Cs2MnNaO4 [P21/m, no. 11] | r2SCAN+U | volume per atom: 19.1 A^3/atom
Sc2V4Co3C3 [C2/c] | DFT-r2SCAN | volume per atom: 11.9 A^3/atom
Br6CdPuRb [P-31c, no. 163] | r2SCAN+U | volume per atom: 39.1 A^3/atom
AuCoTi3 [Cmcm, no. 63] | DFT-r2SCAN | volume per atom: 15.5 A^3/atom
CdI6In4 [P4/mnc, no. 128] | r2SCAN+rVV10 | volume per atom: 35.5 A^3/atom; vs observed: volume 36.39 Å³/atom (diffraction)
Ga6SrY2 [P6/mmm, no. 191] | DFT-r2SCAN | volume per atom: 22.2 A^3/atom
Cu2BeGeS4 [I-42m] | DFT-r2SCAN | volume per atom: 17.1 A^3/atom
ClPaS2 [Cmcm, no. 63] | r2SCAN+rVV10 | volume per atom: 22.9 A^3/atom
HfNa2O6Re [I4/m, no. 87] | DFT-r2SCAN | volume per atom: 11.9 A^3/atom
Ge4Nb3Sc2 [Pnma, no. 62] | DFT-r2SCAN | volume per atom: 17.6 A^3/atom
InPaPd6 [P4/mmm, no. 123] | DFT-r2SCAN | volume per atom: 16.7 A^3/atom
O16PbRa3S4 [Pm, no. 6] | DFT-r2SCAN | volume per atom: 14.9 A^3/atom
Ag3Se4Te2 [C2/m, no. 12] | r2SCAN+rVV10 | volume per atom: 25.0 A^3/atom
La5Pt2As [I4/mcm] | DFT-r2SCAN | volume per atom: 28.2 A^3/atom
HLuPb [P-6m2, no. 187] | DFT-r2SCAN | volume per atom: 18.7 A^3/atom
Cu2PdPt [P4/mmm, no. 123] | DFT-r2SCAN | volume per atom: 13.3 A^3/atom
CuFr5O2Se [P4/mmm, no. 123] | r2SCAN+rVV10 | volume per atom: 37.5 A^3/atom
AsAu2Ba2Sb [P-6m2, no. 187] | r2SCAN+rVV10 | volume per atom: 28.9 A^3/atom
RbHg2FeF8 [P-1] | r2SCAN+U | volume per atom: 16.3 A^3/atom
Au5Cu6Si [Immm, no. 71] | DFT-r2SCAN | volume per atom: 14.2 A^3/atom
In3MoPt12 [P4/mmm, no. 123] | DFT-r2SCAN | volume per atom: 15.9 A^3/atom
MnO4Rh [P21/c, no. 14] | r2SCAN+U | volume per atom: 9.8 A^3/atom
NaTlGaBr3 [P21/m] | r2SCAN+rVV10 | volume per atom: 30.4 A^3/atom
CdCl6KPa [P-31c, no. 163] | r2SCAN+rVV10 | volume per atom: 30.8 A^3/atom